Crystal  Symmetry  System  measured  Functional  Result
SnTe2  P63/mmc  -  -  r2SCAN+rVV10  volume 30.9 Å³ per atom
Ba2PdPtTe2  Pc  -  -  HSE06  volume 29.2 Å³ per atom
YNi2Ga  P63/mmc  -  -  PBEsol  formation energy -0.57 eV per atom
WV2S6  R-3  -  -  r2SCAN+rVV10  elastic constant C33 44.61 GPa; elastic constant C44 15.64 GPa; Poisson's ratio (Hill average) 0.210
LN-type ZnTiO3  -  ε_[0001] = -3%, uniaxial  -  r2SCAN  mean transverse strain 0.743 %
LiInC  F-43m  -  -  r2SCAN  density 5.720 g/cm³; mean distance to the nearest neighbour 2.328 Å; lattice constant a 5.375 Å; mean distance from the In site to its 4 nearest neighbours 2.328 Å
MoP  P-6m2  +1.5% biaxial strain in the (0001) plane, other dimensions held  unstrained MoP (P-6m2): band gap 0 eV (a metal, no gap)  HSE06  calculated band gap 0.00 eV
delta′-Ti2N  -  (001) plane strained biaxially by +1%  -  rSCAN  density of states within about 0.2 eV of the Fermi level 0.443 states/eV per atom